Simulation summary

Calculations on orthorhombic MoO<sub>3</sub>Sr ((001) plane strained biaxially by +0.8%) with EV93 yield a density of states within about 0.4 eV of the Fermi energy of 0.396 states/eV per atom.
Calculations on trigonal ordered Ti<sub>0.8</sub>Zr<sub>0.2</sub>Se<sub>2</sub> (P-3m1, No. 164) (+0.75% [1-100]/[11-20] shear strain) with rev-vdW-DF2 yield a density of states within about 0.4 eV of the Fermi energy of 0.380 states/eV per atom, a total energy per atom referenced to zero strain of 0.172 meV per atom and a shear stress component of 0.341 GPa.
With PBEsol, we obtain for Ru2SiGe (P3m1) (remark: doubtful) a density of states within about 0.4 eV of the Fermi energy of 0.220 states/eV per atom.
Calculations on orthorhombic ordered Sc<sub>4</sub>Sn<sub>0.5</sub>Ge<sub>1.5</sub>N (Amm2, No. 38) with r²SCAN yield a density of states within about 0.4 eV of the Fermi energy of 0.650 states/eV per atom.
Calculations on V2W2STe7 (P3m1, no. 156) (+1% (0001) biaxial strain) with r2SCAN+rVV10 yield a density of states within about 0.4 eV of the Fermi energy of 0.229 states/eV per atom, an electron spin polarization in an energy window around E<sub>F</sub> of 12.27 %, a highest spin magnetic moment among all atomic sites of 1.199 μ_B, a total energy per atom referenced to zero strain of 2.219 meV per atom and a ⟨σ<sub>∥</sub>⟩ (tension positive) of 1.451 GPa.
With HSE06, we obtain for trigonal C<sub>3</sub>GeSi<sub>3</sub>Sn (P3m1, No. 156) (-2% [0001] uniaxial strain) a density of states within about 0.4 eV of the Fermi energy of 0.075 states/eV per atom.
Calculations on orthorhombic ordered LaCuAs<sub>0.75</sub>P<sub>0.25</sub> (Imm2, No. 44) (under an applied pressure of 1.5 GPa) with PBEsol yield a density of states within about 0.4 eV of the Fermi energy of 0.620 states/eV per atom.
Calculations on orthorhombic IrNb<sub>2</sub>O<sub>8</sub>Ru (Imm2, No. 44) ((001) plane strained biaxially by +1.5%) with TPSS yield a density of states within about 0.4 eV of the Fermi energy of 0.242 states/eV per atom, an electron spin polarization in an energy window around E<sub>F</sub> of -31.72 % and a highest spin magnetic moment among all atomic sites of 0.634 μ_B.
With HSE06, we obtain for tetragonal Ni<sub>3</sub>RuY<sub>4</sub> (I4/mmm, No. 139) ((001) plane strained biaxially by -0.75%) a density of states within about 0.4 eV of the Fermi energy of 0.475 states/eV per atom.
Calculations on trigonal ordered MoSnS<sub>3.5</sub>Se<sub>0.5</sub> (P3m1, No. 156) (under an applied pressure of 1 GPa) with r2SCAN+rVV10 (remark: doubtful: the average over energy may be far from the value at the Fermi level itself, and can even change the other way) yield a density of states within about 0.4 eV of the Fermi energy of 0.343 states/eV per atom.
Calculations on orthorhombic As<sub>3</sub>BiC<sub>2</sub>Y<sub>8</sub> (Amm2, No. 38) (at the lattice parameters of Y<sub>8</sub>C<sub>2</sub>BiSb<sub>3</sub>) with r²SCAN yield a density of states within about 0.4 eV of the Fermi energy of 0.715 states/eV per atom.
Calculations on monoclinic Au<sub>4</sub>Mo (C2/m, No. 12) (at the lattice parameters of CrAu<sub>4</sub>) with WC yield a density of states within about 0.4 eV of the Fermi energy of 0.798 states/eV per atom and a highest spin magnetic moment among all atomic sites of 1.432 μ_B.
Calculations on rhombohedral AlCoCr<sub>3</sub>Se<sub>8</sub>Zn (R3m, No. 160) with PBEsol (remark: not the ground state) yield a density of states within about 0.4 eV of the Fermi energy of 0.434 states/eV per atom, an electron spin polarization in an energy window around E<sub>F</sub> of -5.37 % and a highest spin magnetic moment among all atomic sites of 2.933 μ_B.
With optB86b-vdW, we obtain for triclinic C<sub>4</sub>N<sub>5</sub>S<sub>3</sub> (P-1, No. 2) a density of states within about 0.4 eV of the Fermi energy of 0.186 states/eV per atom.
With PBEsol, we obtain for triclinic FeMn<sub>5</sub>Ni<sub>8</sub>Pt<sub>2</sub> (P-1, No. 2) (biaxially strained by -3% in the (001) plane, cell otherwise fixed) (remark: doubtful) a density of states within about 0.4 eV of the Fermi energy of 1.173 states/eV per atom, an electron spin polarization in an energy window around E<sub>F</sub> of 11.78 %, a highest spin magnetic moment among all atomic sites of 2.717 μ_B, a total energy per atom referenced to zero strain of -13.21 meV per atom and a ⟨σ<sub>∥</sub>⟩ (tension positive) of -12.35 GPa.
Calculations on tetragonal Al<sub>3</sub>NiPtRh (P4mm, No. 99) with PBEsol yield a density of states within about 0.4 eV of the Fermi energy of 0.399 states/eV per atom and an E − E(I4/mmm ordering) of 7.136 meV per atom.
With SG4, we obtain for orthorhombic B<sub>3</sub>In<sub>3</sub>N<sub>4</sub>Sb<sub>2</sub> (Amm2, No. 38) a density of states within about 0.4 eV of the Fermi energy of 0.171 states/eV per atom.
Calculations on cubic Cr<sub>2</sub>FeS<sub>4</sub> (Fd-3m, No. 227) with PBEsol (remark: not the ground state) yield a density of states within about 0.4 eV of the Fermi energy of 0.843 states/eV per atom, an electron spin polarization in an energy window around E<sub>F</sub> of -24.70 % and a highest spin magnetic moment among all atomic sites of 2.623 μ_B. In the lab, it shows an ordered moment of 3.69 μB (for Fe, 4 K, neutron powder diffraction).
Calculations on tetragonal CrPPt<sub>5</sub> (P4/mmm, No. 123) (spin polarisation off) with LDA yield a density of states within about 0.4 eV of the Fermi energy of 1.361 states/eV per atom.
With r²SCAN, we obtain for tetragonal O<sub>7</sub>Ru<sub>2</sub>Sr<sub>3</sub> (I4/mmm, No. 139) ((110) plane strained biaxially by -2%) a density of states within about 0.4 eV of the Fermi energy of 0.236 states/eV per atom, an electron spin polarization in an energy window around E<sub>F</sub> of -80.33 %, a highest spin magnetic moment among all atomic sites of 1.236 μ_B and a ⟨σ<sub>∥</sub>⟩ (tension positive) of -6.003 GPa.
With r²SCAN, we obtain for orthorhombic CoMn<sub>2</sub>Si<sub>3</sub> (Cmmm, No. 65) (ε = +4.5% along [100], all other strain components zero) a density of states within about 0.4 eV of the Fermi energy of 0.414 states/eV per atom, a highest spin magnetic moment among all atomic sites of 2.332 μ_B and a uniaxial stress (tension positive) of 11.90 GPa.
With HSE06, we obtain for orthorhombic RhSn<sub>2</sub> (Cmce, No. 64) (-2% [100] uniaxial strain) (remark: doubtful: the average over energy may be far from the value at the Fermi level itself, and can even change the other way) a density of states within about 0.4 eV of the Fermi energy of 0.296 states/eV per atom.
With r2SCAN+D3(BJ), we obtain for orthorhombic Se<sub>5</sub>Y (Cmcm, No. 63) a density of states within about 0.4 eV of the Fermi energy of 0.464 states/eV per atom.
Calculations on HgInGa4Se8 (P-42m) (+1% biaxial strain in the (001) plane, other dimensions held) with OFR2 yield a density of states within about 0.4 eV of the Fermi energy of 0.268 states/eV per atom.
With r²SCAN, we obtain for cubic AuCu<sub>3</sub>Te<sub>2</sub> (I4<sub>1</sub>32, No. 214) a density of states within about 0.4 eV of the Fermi energy of 0.226 states/eV per atom.
With HSE06, we obtain for monoclinic Hf<sub>3</sub>N<sub>7</sub>Ru<sub>4</sub> (C2/m, No. 12) a density of states within about 0.4 eV of the Fermi energy of 0.404 states/eV per atom.
With PBEsol, we obtain for orthorhombic Fe<sub>8</sub>MnPd<sub>3</sub> (Pmmm, No. 47) a density of states within about 0.4 eV of the Fermi energy of 0.929 states/eV per atom, an electron spin polarization in an energy window around E<sub>F</sub> of -44.42 %, a VRH shear modulus G of 67.13 GPa, a modulus of elasticity (Hill average) of 180.1 GPa, a highest spin magnetic moment among all atomic sites of 3.384 μ_B and a ν (Hill average) of 0.341.
With LDA, we obtain for Cu6MgGe (Cmmm) (P4/mmm order) a density of states within about 0.4 eV of the Fermi energy of 0.293 states/eV per atom.
Calculations on trigonal ordered ZrS<sub>1.25</sub>Se<sub>0.5</sub>Te<sub>0.25</sub> (P3m1, No. 156) (under an applied pressure of 2 GPa) with rev-vdW-DF2 (remark: doubtful: the average over energy may be far from the value at the Fermi level itself, and can even change the other way) yield a density of states within about 0.4 eV of the Fermi energy of 0.474 states/eV per atom.
Calculations on tetragonal Ag<sub>2</sub>NiPd<sub>9</sub> (P4/mmm, No. 123) (biaxially strained by -3% in the (001) plane, cell otherwise fixed) with r²SCAN yield a density of states within about 0.4 eV of the Fermi energy of 1.010 states/eV per atom and an electron spin polarization in an energy window around E<sub>F</sub> of -28.00 %.
With r2SCAN+D3(BJ), we obtain for trigonal ordered PtS<sub>0.2</sub>Se<sub>1.6</sub>Te<sub>0.2</sub> (P3m1, No. 156) (remark: doubtful) a density of states within about 0.4 eV of the Fermi energy of 0.266 states/eV per atom.
With MS0, we obtain for hexagonal Cr<sub>3</sub>La<sub>2</sub>Si (P6<sub>3</sub>/mmc, No. 194) a density of states within about 0.4 eV of the Fermi energy of 1.085 states/eV per atom.